Compound; Space group; Case; Theory; Remark; Result; expt.
Pd2CuIn; P-6m2; -; PET-MAD-S 1.6 (machine-learned potential); -; "elastic constant C11 99.84 GPa; elastic constant C12 125.5 GPa; elastic constant C13 107.3 GPa; elastic constant C33 175.1 GPa; elastic constant C44 57.16 GPa"; -
Ga1 In5 Se6; -; freestanding sheet, +1.2% biaxial strain in its plane; TPSS; doubtful; electron affinity 4.56 eV; -
rock-salt TiC; Fm-3m, #225; -; r²SCAN; -; volume 10.2 Å³ per atom; volume = 10.13 Å³/atom (diffraction)
Mo5 N6 Ta1; C2/m, #12; -; GGA-PBE; -; density of states within about 0.4 eV of the Fermi level 0.449 states/eV per atom; -
h-WO3; P6/mmm, #191; +0.8% uniaxial strain along [0001]; HSE06@PBE; -; computed smallest direct gap 2.977 eV; unstrained WO3 (P21/c): smallest direct gap = 3.5 eV (direct optical gap, photoelectrochemical)
Al1 C1 Na3 Se1; Ima2, #46; +2% biaxial strain in the (001) plane, other dimensions held; GGA-PBEsol; -; "hole mass (harmonic mean over directions) 1.743 m_e; energy relative to the unstrained cell 2.930 meV/atom; mean in-plane stress, positive in tension 1.283 GPa"; -
ZrV2N3; I4/mmm; -; LDA; -; density of states within about 0.2 eV of the Fermi level 0.656 states/eV per atom; -
cuprite Cu2O; -; -; HSE; -; computed smallest direct gap 2.058 eV; band gap = 2.06 eV (cuprite)
Al1 N1; P63/mmc, #194; -; GGA-PBE; -; hole mass (harmonic mean over directions) 0.660 m_e; -
ordered Ga0.5Al0.5N; Cm, #8; -2% biaxial strain in the (100) plane; GGA-PBEsol; -; volume 10.6 Å³ per atom; -
Bi2 Ca2 Se5; P-3m1, #164; on the lattice of Pb2Bi2Se5; HSE; -; computed band gap 1.48 eV; -
Nb1 O10 Sb2 Ta1; Pm, #6; -; GLLB-SC; -; hole mass (harmonic mean over directions) 2.691 m_e; -
wurtzite MgTe; -; +2.4% uniaxial strain along [0001]; PBE+D3; -; volume 33.5 Å³ per atom; unstrained MgTe (P63mc): volume = 32.42 Å³/atom (diffraction)
ordered CdS0.5Te0.5; P3m1, #156; P3m1 order with 25% unlike pairs; r²SCAN; -; volume 30.1 Å³ per atom; -
Ag1 Cl2 Na1; P3m1, #156; -; PBE+SOC; doubtful; hole mass (harmonic mean over directions) 1.217 m_e; -
Ag2 Li1; P-62m, #189; -; MACE-MPA-0 (machine-learned potential); -; formation energy -0.18 eV per atom; -
MgAgAs-type ErNiSb; -; -; r²SCAN; -; volume 20.6 Å³ per atom; volume = 20.55 Å³/atom (diffraction)
Lu2 O7 Si2; C2/m, #12; -; r²SCAN; -; "density 6.201 g/cm³; mean distance to the nearest neighbour 1.734 Å; lattice constant a 6.769 Å; lattice constant b 8.855 Å; lattice constant c 4.734 Å; β of the conventional cell 102.0 °"; density = 6.23 g/cm³ (thortveitite type, monoclinic), a = 6.762, b = 8.835, c = 4.711 Å (293 K, X-ray diffraction, on the paper's own axes)
Fe4 Hf1 Ta1; P63mc, #186; -; GGA-PBE; -; volume 13.5 Å³ per atom; -
fluorite-type CoSi2; -; -0.8% biaxial strain in the (110) plane; LDA; -; "density 5.224 g/cm³; mean distance to the nearest neighbour 2.277 Å; shortest distance from Co to its first shell of neighbours 2.277 Å; longest distance from Co to its first shell of neighbours 2.287 Å; strain normal to the (110) plane 0.672 %"; unstrained CoSi2 (cubic, Fm-3m): density = 4.95 g/cm³
Cd1 Se6 Sn5; Cmm2, #35; -; rev-vdW-DF2; -; "density 5.937 g/cm³; mean distance to the nearest neighbour 2.867 Å; lattice constant a 7.507 Å; lattice constant b 22.02 Å; lattice constant c 3.993 Å; mean distance from the Se site to its 4 nearest neighbours 2.944 Å"; -
Ge3 Ni1 Pt7 Si5; Pm, #6; -2.4% biaxial strain in the (001) plane; MACE-MPA-0 (machine-learned potential); -; "energy relative to the unstrained cell 13.09 meV/atom; mean in-plane stress, positive in tension -5.769 GPa"; -
sudburyite (PdSb); -; -; PW91; -; "density of states within about 0.2 eV of the Fermi level 0.458 states/eV per atom; mean Fermi velocity 7.675 10⁵ m/s"; -
N2 Nb1 Ru1; P-6, #174; at 3 GPa; vdW-DF; -; density of states within about 0.4 eV of the Fermi level 0.617 states/eV per atom; -
C1 Ge1 O8 Si1 Sn1; Imm2, #44; -; HSE; -; computed smallest direct gap 3.873 eV; -
TaP; P-6m2; +1.2% biaxial strain in the (0001) plane; r²SCAN; -; lowest optical phonon at the zone centre (negative if imaginary) 317.3 cm⁻¹; -
C2 Si1 Ti1; P63mc, #186; -; GGA-PBEsol; -; "density 3.591 g/cm³; mean distance to the nearest neighbour 1.913 Å; lattice constant a 3.222 Å; lattice constant c 10.28 Å; mean distance from the Ti site to its 4 nearest neighbours 2.001 Å"; -
Al1 La1 Nb1 O6 Pb1; F-43m, #216; -; rSCAN; -; density of states within about 0.2 eV of the Fermi level 0.534 states/eV per atom; -
Cu1 In1 O8 W2; C2/c, #15; +1.2% biaxial strain in the (100) plane; GGA-PBEsol; -; "hole mass (harmonic mean over directions) 1.612 m_e; energy relative to the unstrained cell 1.952 meV/atom; mean in-plane stress, positive in tension 2.515 GPa"; -
Ba1 O6 Sn1 Ti2; P4/mmm, #123; -; MACE-MPA-0 (machine-learned potential); -; lowest optical phonon at the zone centre (negative if imaginary) -188.9 cm⁻¹; -
Al1 B1 P2; C2/m, #12; -; r²SCAN; -; density of states within about 0.4 eV of the Fermi level 0.079 states/eV per atom; -
Li1 P1 Zn1; F-43m, #216; +0.5% uniaxial strain along [001]; PET-OMat-S (machine-learned potential); -; "energy relative to the unstrained cell 0.155 meV/atom; uniaxial stress, positive in tension 0.618 GPa"; -